Computed values

At the GGA-PBE level, W2GeSi3 in Amm2 shows a volume of 14.1 Å³/atom.
At the GGA-PBE level, Ba₂MnReSb₄ in I4̄m2, No. 119 (ε_[110] = +1.5%, uniaxial) shows a volume of 29.6 Å³/atom.
According to GGA-PBEsol, CdPO3 in R3 (+2.4% uniaxial strain along [0001]) (remark: doubtful) has a hole mass (harmonic mean over directions) of 5.483 m_e.
At the r²SCAN level, Pd₂Fe₃ in I4/mmm, No. 139 shows a density of states within about 0.2 eV of the Fermi level of 0.637 states/eV per atom, a spin polarisation near the Fermi level of -63.32 % and a largest spin moment on one atom of 3.102 μB.
At the HSE level, a 2D form of ordered W₀.₅Mo₀.₅S₂ (remark: doubtful: the k-points may have missed a band edge, or a crossing of bands) shows an electron affinity of 5.79 eV.
At the PET-OMAD-S+D3(BJ) (machine-learned potential) level, BiSbSeTe₂ in C2/m, No. 12 (C2/m-type order, 67% pairs of dissimilar atoms) shows a formation energy of -0.24 eV/atom.
According to PET-OMat-S+D3(BJ) (machine-learned potential), selenium (Se) in P3₁21, No. 152 (+3% biaxial (0001) strain at constant perpendicular cell length) has a lowest optical phonon at the zone centre (negative if imaginary) of 104.3 cm⁻¹.
According to GGA-PBE, Co₂Cu₃Al in Fd3̄m, No. 227 has a lattice constant a of 10.62 Å.
At the MACE-MPA-0 (machine-learned potential) level, Sr2ZrNbO6 in P4/mmm shows a bulk modulus of 159 GPa.
According to GGA-PBEsol, Ir₂NiSi₆ in I4/mmm, No. 139 has a bulk modulus of 185 GPa.
At the GGA-PBE level, InGaSc2N4 in P-42m (on the lattice of InGaAl2N4) shows a lowest optical phonon at the zone centre (negative if imaginary) of 117.9 cm⁻¹ and a mean electronic relative permittivity of 6.484.
According to GGA-PBE, ordered Ba₀.₅Ca₀.₅ZrO₃ in Amm2, No. 38 (remark: without LO-TO splitting) has a highest zone-center phonon of 739 cm-1.
At the PET-OMat-S (machine-learned potential) level, CSi₇ in Pm, No. 6 shows a bulk modulus of 99 GPa.
As measured, CdO (Fm-3m) has a formation enthalpy of -258.4 kJ/mol (298 K, Kubaschewski thermochemical tables). According to revPBE+D3(BJ), rocksalt cadmium(II) oxide has a formation energy of -1.02 eV/atom.
Measurements on PbTiO3 (distorted CaTiO3 type, P4mm) find a formation enthalpy of -286.5 kcal/mol, or -2.485 eV/atom (298 K). According to r2SCAN+rVV10, cubic perovskite PTO has a formation energy of -2.59 eV/atom.
According to rVV10, CdZnSn2O6 in R3 has a theoretical smallest direct gap of 1.290 eV.
As measured, unstrained SnSe2 (CdI2 type, P-3m1) has a smallest direct gap of 1.97 eV (single crystal, 77 K, allowed direct transitions, optical absorption edge). According to GW (G0W0 from PBE), CdI2-type tin(IV) selenide (+1.5% strain along [11̄00], no Poisson relaxation) has a theoretical smallest direct gap of 1.179 eV.
At the GGA-PBE level, FeNi2Pt in Pmmm shows a density of states within about 0.2 eV of the Fermi level of 1.027 states/eV per atom, a mean Fermi velocity of 2.771 10⁵ m/s, a spin polarisation near the Fermi level of -55.86 % and a largest spin moment on one atom of 2.816 μB.
According to SCAN, GeZnSeTe in P6̄m2, No. 187 (remark: doubtful) has a density of states within about 0.2 eV of the Fermi level of 0.129 states/eV per atom.
According to PET-OMAD-S (machine-learned potential), ordered AlP₀.₈₇₅As₀.₁₂₅ in Cm, No. 8 has a shear modulus (Hill average) of 36.24 GPa, a Young's modulus (Hill average) of 93.18 GPa, a Poisson's ratio (Hill average) of 0.286, a Vickers hardness (empirical estimate) of 5.472 GPa, a longitudinal speed of sound in a polycrystal of 6.991 km/s and a transverse speed of sound in a polycrystal of 3.829 km/s.
According to rev-vdW-DF2, TaSnS₂Te₂ in P6̄m2, No. 187 has a density of 6.999 g/cm³, a mean distance to the nearest neighbour of 2.731 Å, a lattice constant a of 3.648 Å, a lattice constant c of 12.74 Å and a mean distance from the Ta site to its 6 nearest neighbours of 2.800 Å.
According to LDA, ScInYN₃ in C2/m, No. 12 has a density of 6.479 g/cm³, a mean distance to the nearest neighbour of 2.230 Å, a lattice constant a of 14.09 Å, a lattice constant b of 3.306 Å, a lattice constant c of 6.570 Å and a β of the conventional cell of 103.1 °.
According to r²SCAN, InGaNSb in Pmc2₁, No. 26 (ε_[001] = +2%, uniaxial) has a density of states within about 0.2 eV of the Fermi level of 0.098 states/eV per atom, an energy relative to the unstrained cell of 3.406 meV/atom and a uniaxial stress, positive in tension of 2.596 GPa.
At the GGA-PBE level, SnSi4C5 in Imm2 (-1.5% biaxial strain in the (001) plane) shows a lattice constant a of 3.136 Å, a lattice constant b of 15.76 Å, a lattice constant c of 4.562 Å, a density of 4.288 g/cm³, a mean distance to the nearest neighbour of 1.903 Å and a shortest distance from Sn to its first shell of neighbours of 2.113 Å.